{"compound": "Ba4GaON3", "space_group": "Pbca", "method": "r2SCAN meta-GGA", "cell volume per atom [Å³ per atom]": 21.3, "experiment": "volume = 22.03 Å³/atom (293 K, diffraction)"}
{"compound": "HgP2", "space_group": "P21/c", "method": "r2SCAN meta-GGA", "cell volume per atom [Å³ per atom]": 23.2}
{"compound": "AgZnF5", "space_group": "C2/c", "method": "r2SCAN meta-GGA", "cell volume per atom [Å³ per atom]": 14.4}
{"compound": "GaGe2Rh", "space_group": "Cmcm, orthorhombic", "method": "r2SCAN meta-GGA", "cell volume per atom [Å³ per atom]": 16.5}
{"compound": "AtO12Y6", "space_group": "R-3, rhombohedral", "method": "r2SCAN meta-GGA", "cell volume per atom [Å³ per atom]": 14.1}
{"compound": "Ni2PtSc5", "space_group": "I4/mcm, tetragonal", "method": "r2SCAN meta-GGA", "cell volume per atom [Å³ per atom]": 18.7}
{"compound": "Ag2MoO4", "space_group": "Fd-3m, cubic", "method": "r2SCAN meta-GGA", "cell volume per atom [Å³ per atom]": 14.3, "experiment": "volume = 14.45 Å³/atom (298 K, diffraction)"}
{"compound": "Y6Fe9Al5", "space_group": "I4/mcm", "method": "r2SCAN meta-GGA", "cell volume per atom [Å³ per atom]": 18.9}
{"compound": "Pd14ZnAs", "space_group": "Amm2", "method": "r2SCAN meta-GGA", "cell volume per atom [Å³ per atom]": 14.9}
{"compound": "Cu4In8La", "space_group": "I4/mmm, tetragonal", "method": "r2SCAN meta-GGA", "cell volume per atom [Å³ per atom]": 20.3}
{"compound": "Co8HfMg3", "space_group": "R3m, rhombohedral", "method": "r2SCAN meta-GGA", "cell volume per atom [Å³ per atom]": 13.3}
{"compound": "RhNb3(PO4)6", "space_group": "R3", "method": "r2SCAN meta-GGA", "cell volume per atom [Å³ per atom]": 13.9}
{"compound": "Pt2TiAl", "space_group": "C2/m", "method": "r2SCAN meta-GGA", "cell volume per atom [Å³ per atom]": 15.0}
{"compound": "Cu3Ga2Ti4", "space_group": "C2/m, monoclinic", "method": "r2SCAN meta-GGA", "cell volume per atom [Å³ per atom]": 14.5}
{"compound": "Hf4Ir7Si6", "space_group": "Im-3m, cubic", "method": "r2SCAN meta-GGA", "cell volume per atom [Å³ per atom]": 15.2}
{"compound": "Dy3Ag4Sn4", "space_group": "Immm", "method": "r2SCAN meta-GGA", "cell volume per atom [Å³ per atom]": 23.0}
{"compound": "Ag3Se4TlZr", "space_group": "P-43m, cubic", "method": "r2SCAN+rVV10", "cell volume per atom [Å³ per atom]": 29.5}
{"compound": "Pd2PtTe4", "space_group": "C2/m", "method": "r2SCAN meta-GGA", "cell volume per atom [Å³ per atom]": 23.6}
{"compound": "Al2Cu2MgPd2Ti", "space_group": "P-4m2, tetragonal", "method": "r2SCAN meta-GGA", "cell volume per atom [Å³ per atom]": 14.4}
{"compound": "inverse spinel CuGa2O4", "space_group": "P4122, tetragonal", "method": "r2SCAN+U", "cell volume per atom [Å³ per atom]": 10.2}
{"compound": "CsSe3SiTl", "space_group": "P-1, triclinic", "method": "r2SCAN+rVV10", "cell volume per atom [Å³ per atom]": 32.5}
{"compound": "La2Mn2Zn15", "space_group": "R-3m", "method": "r2SCAN meta-GGA", "cell volume per atom [Å³ per atom]": 16.4}
{"compound": "NpSe4Br6", "space_group": "P-1", "method": "r2SCAN+rVV10", "cell volume per atom [Å³ per atom]": 32.1}
{"compound": "Na4Y3US8", "space_group": "R-3m", "method": "r2SCAN meta-GGA", "cell volume per atom [Å³ per atom]": 23.1}